Simulation summary

the GaAlO3 (11-20) surface (R3c) (4.9 Å slab) was studied in DFT (PBE), where its ionization potential equals 6.79 eV.
Within DFT (PBE), the (010) surface of ZrSiC2 (Pmc21) (18.7 Å film) (remark: doubtful: the average over energy may be far from the value at the Fermi level itself, and can even change the other way) is found to have a DOS near EF (about ±0.2 eV) of 0.037 states/eV per atom.
The (100) surface of Mg5ZnO6 (C2/m) (6.3 Å film) was studied in MACE-MPA-0 (machine-learned potential), where its surface energy σ equals 0.78 J m-2.
Ge substituting for As (Ge_As) in Al3PAs2 (Imm2) (1 in every 10 substituted) was studied in r2SCAN+SOC (remark: doubtful: it includes the strain energy of another functional's geometry), where its substitution energy equals 2.34 eV.
A nanosheet of ordered Ge0.5Si0.5CrTe3 (R3) (2L) was studied in rVV10, where its EA equals 4.72 eV.
ordered Hf0.5Zr0.5TaO4 (I-4) was studied in DFT (PBEsol), where its ΔHf equals -2.99 eV atom⁻¹.
A nanosheet of Bi2SSeTe was studied in DFT (PBE), where its computed band gap Eg equals 0.99 eV.
Within r2SCAN+rVV10, a neutral Sn-on-Si antisite in Sn3SiGe4 (Cm) (32-atom cell, from the pure elements) (remark: doubtful: it includes the strain energy of another functional's geometry) is found to have a defect formation energy of 0.00 eV.
ordered InAs0.5Sb0.5 (P3m1) was studied in PBE+D3(BJ), where its ΔHf equals -0.07 eV atom⁻¹.
Within r2SCAN meta-GGA, P substituting for S (P_S) in PaSO (F-43m) (1 in every 8 substituted) is found to have a lattice parameter a of 6.037 Å, an average bond length at the dopant site (4 nearest neighbors) of 2.629 Å and a volumetric strain based on volume per atom of 0.454 %.
Within PBE+D3(BJ), AlGa3Sb4 (P-43m) is found to have a Hill-averaged shear modulus GH of 30.23 GPa, a modulus of elasticity (Hill average) of 75.99 GPa, a GaSb–AlSb mixing energy (F-43m endmembers as reference) of 2.601 meV/atom, a ν_VRH of 0.257, a Vickers hardness (empirical model) of 4.565 GPa and a longitudinal wave speed cL in a polycrystal of 4.217 km/s.
Within rSCAN, the (11-20) surface of SiGe (R-3m) (7.9 Å film, hydrogen-capped) is found to have a computed direct gap Eg,dir of 1.440 eV.
A (110)-oriented film of FeN (≈9 Å thick, Fe → Al substitution at the outermost Fe sites) was studied in DFT (PBE), where its mean nearest-neighbour distance equals 1.800 Å, its vertical height h between the lowest and highest atoms equals 7.789 Å and its nearest-neighbor distance between a substituted site and the rest of the film equals 1.773 Å.
Within DFT (PBE), the ordered W0.5Mo0.5N (100) surface (Imm2) (8.5 Å slab) is found to have a work function Φ of 4.49 eV.
A neutral In vacancy defect (Vac_In) (site 3 of 4) in ordered In0.8Al0.2P0.2As0.8 (Cm) (30-atom cell, chemical potentials of the pure elements) was studied in PET-OMat-S+D3(BJ) (machine-learned potential), where its defect formation energy equals 3.68 eV.
Within DFT (PBE), the rock-salt TiN (110) surface (Fm-3m) (9.0 Å slab) is found to have a surface energy σ of 2.58 J m-2.
The (11-20) surface of InBP2 (P3m1) (5.5 Å film) was studied in PBE+D3(BJ) (remark: doubtful: it includes the strain energy of another functional's geometry), where its surface energy σ equals 0.47 J m-2.
N substituting for O in cubic BaZrO3 (Pm-3m) (16.7% N) was studied in DFT (PBEsol), where its computed widest band gap in the vicinity of the Fermi level equals 1.749 eV. When undoped BaZrO3 (perovskite, Pm-3m) is measured, the band gap is 5.0 eV (powder, optical spectroscopy).
Within DFT (PBEsol), the W2Ag (001) surface (Fmmm) (13.9 Å slab) is found to have a surface energy σ of 4.06 J m-2.
Sb substituting for Te (Sb_Te) in a sheet of WTe2 (doped with 12.5% antimony, biaxially strained in-plane by +1%) was studied in DFT (PBEsol) (remark: doubtful), where its work function Φ equals 4.74 eV.
Within MACE-MPA-0 (machine-learned potential), a neutral Cd-on-Mg antisite defect (Cd_Mg) in ordered Mg0.5Cd0.5Te (P3m1) (36-atom cell, chemical potentials of the pure elements) is found to have a defect formation energy of 0.84 eV.
Within RPBE+SOC, α-Bi (remark: doubtful) is found to have a DOS near EF (about ±0.4 eV) of 0.211 states/eV per atom.
Within MACE-MPA-0 (machine-learned potential), a neutral Ti vacancy (next to 4 Ni, 2 Pt, 5 Si and 4 Ti) in Ti2PtNiSi2 (Pmc21) (24-atom cell, from the pure elements) is found to have a defect formation energy of 2.92 eV.
The (100) surface of FeB-type TiSi (Pnma) (16.3 Å film) was studied in DFT (PBE), where its surface energy σ equals 2.33 J m-2.